{"formula": "cubic palladium diselenide (PdSe2)", "sg": "Pa-3", "case": "(010) face, 12.5 Å thick", "xc": "DFT-PBE", "γ_surf [J/m²]": 0.21}
{"formula": "cubic MoRu", "sg": "Pm-3m", "case": "(110) face, 8.8 Å thick", "xc": "DFT-PBE", "remark": "doubtful: the cells may differ in a second way, such as a distortion that only some of them made, so their differences needn't come from the stated change", "average nearest-neighbor distance ⟨d_NN⟩ [Å]": 2.692, "film thickness measured between the outermost atomic centers [Å]": 7.377, "shortest interatomic contact [Å]": 2.689}
{"formula": "monoclinic ordered Ta0.5Nb0.5MoIr2Si2", "sg": "Pm", "xc": "DFT-PBE", "calculated band-gap energy [eV]": 0.00}
{"formula": "tetragonal CaZrIn3Sn3", "sg": "P4mm", "xc": "DFT-PBE", "N(E) within ~0.4 eV of E_F [states/eV per atom]": 0.508}
{"formula": "WGeSi", "case": "(010) film, about 8 Å thick ({001} on the underlying tetragonal axes)", "xc": "DFT-PBE", "N(E) within ~0.2 eV of E_F [states/eV per atom]": 0.626}
{"formula": "orthorhombic ordered Ta0.75Nb0.25C", "sg": "Cmmm", "xc": "r2SCAN+SOC", "N(E) within ~0.4 eV of E_F [states/eV per atom]": 0.307}
{"formula": "monoclinic Fe3PtNi2", "sg": "C2/m", "xc": "DFT-PBEsol", "N(E) within ~0.2 eV of E_F [states/eV per atom]": 0.608, "spin polarisation of the electronic states near the Fermi level [%]": -39.77, "largest on-site spin moment [Bohr magnetons]": 2.652}
{"formula": "trigonal zirconium(IV) telluride (ZrTe2)", "sg": "P-3m1", "case": "two-dimensional structure, layer count 2", "xc": "PBE+D3(BJ)", "average nearest-neighbor distance ⟨d_NN⟩ [Å]": 2.891, "out-of-plane distance between the outermost atoms [Å]": 10.26, "average interlayer spacing [Å]": 6.596}
{"formula": "trigonal Ti2NbCN2", "sg": "P3m1", "case": "neutral titanium vacancy (V_{Ti}) (next to 6 N), 24-atom host supercell, chemical potentials taken from the elemental phases", "xc": "DFT-PBE", "ΔE_f [eV]": 3.44}
{"formula": "Sn2ZnO3", "sg": "P21/m", "xc": "PBE+D3", "mean atomic volume [Å³/atom]": 17.7}
{"formula": "tetragonal Ta3W2Cr3N4", "sg": "P4mm", "xc": "PET-OMat-S (machine-learned potential)", "elastic stiffness c44 [GPa]": 116.5, "VRH Poisson's ratio": 0.288}
{"formula": "RhCuAl4", "sg": "I422", "case": "neutral Rh vacancy, 24-atom cell, from the pure elements", "xc": "TPSS", "remark": "doubtful: it includes the strain energy of another functional's geometry", "ΔE_f [eV]": 2.91}
{"formula": "tetragonal silicon(IV) sulfide", "sg": "I-42d", "experimental value": "a = 5.42, c = 8.718 Å (X-ray diffraction); SiS2 (orthorhombic, Ibam): density 2.02 g/cm³", "xc": "DFT-PBE", "unit-cell edge length a [Å]": 5.640, "unit-cell parameter c [Å]": 8.717, "density [g/cm^3]": 2.209, "average nearest-neighbor distance ⟨d_NN⟩ [Å]": 2.152, "mean bond length at the S site for 2-fold coordination [Å]": 2.152}
{"formula": "α-quartz silicon dioxide", "sg": "P3121", "case": "(0001) face, 7.3 Å thick", "experimental value": "SiO2 (quartz, P3121): mean surface energy 0.78 J/m² (powder)", "xc": "PET-MAD-S 1.6 (machine-learned potential)", "γ_surf [J/m²]": 2.54}
{"formula": "orthorhombic ordered TiNiGe0.5Si0.5", "sg": "Pmn21", "case": "(100) face, 7.3 Å thick", "xc": "DFT-PBEsol", "average nearest-neighbor distance ⟨d_NN⟩ [Å]": 2.360, "film thickness measured between the outermost atomic centers [Å]": 5.995, "shortest interatomic contact [Å]": 2.245}
{"formula": "monoclinic zinc germanium dinitride (ZnGeN2)", "sg": "P21/c", "case": "(010) face, 6.4 Å thick", "experimental value": "bulk ZnGeN2 (Pna21): band gap 3.2 eV (powder, diffuse reflectance at room temperature)", "xc": "HSE06@PBE", "calculated band-gap energy [eV]": 2.86}
{"formula": "monoclinic ordered Mg0.75Zn0.25O", "sg": "P21/m", "case": "substitutional fluorine on the oxygen site (F_{O}) (next to 3 Mg and 3 Zn), 1/16 substitution", "xc": "DFT-PBE", "remark": "doubtful", "total spin magnetic moment of the cell [Bohr magnetons]": 0.101, "largest on-site spin moment [Bohr magnetons]": 0.008}
{"formula": "In3P2As", "sg": "P3m1", "case": "neutral P-on-As antisite, 24-atom cell, from the pure elements", "xc": "MACE-MPA-0 (machine-learned potential)", "ΔE_f [eV]": 0.00}
{"formula": "anhydrite II (calcium sulphate)", "experimental value": "a = 6.992, b = 6.241, c = 7 Å (diffraction, on the paper's own axes)", "xc": "DFT (r2SCAN)", "unit-cell edge length a [Å]": 7.004, "cell length b [Å]": 6.202, "unit-cell parameter c [Å]": 7.011}
{"formula": "ordered GaP0.5Sb0.5", "case": "(11-20)-oriented film, ~8 Å thick ({110} of the parent cubic lattice), outermost Sb replaced by As", "xc": "DFT (LDA)", "calculated band-gap energy [eV]": 0.86}
{"formula": "trigonal Cu6SeS5", "sg": "P3m1", "case": "neutral copper vacancy (V_{Cu}) (site 1 of 6), supercell of 36 atoms", "xc": "vdW-DF-cx", "N(E) within ~0.4 eV of E_F [states/eV per atom]": 0.391}
{"formula": "trigonal Ga3PAsSb", "sg": "P3m1", "case": "neutral phosphorus vacancy (V_{P}), 24-atom host supercell, chemical potentials taken from the elemental phases", "xc": "SevenNet-0 (machine-learned potential)", "ΔE_f [eV]": 1.45}
{"formula": "rhombohedral TaGe2Sb", "sg": "R3m", "case": "(11-20) face, 7.3 Å thick", "xc": "DFT-PBEsol", "average nearest-neighbor distance ⟨d_NN⟩ [Å]": 2.640, "film thickness measured between the outermost atomic centers [Å]": 6.747, "shortest interatomic contact [Å]": 2.536}
{"formula": "Ca2ZrTiO6", "sg": "I4/m", "xc": "DFT-PBE", "mean atomic volume [Å³/atom]": 12.4}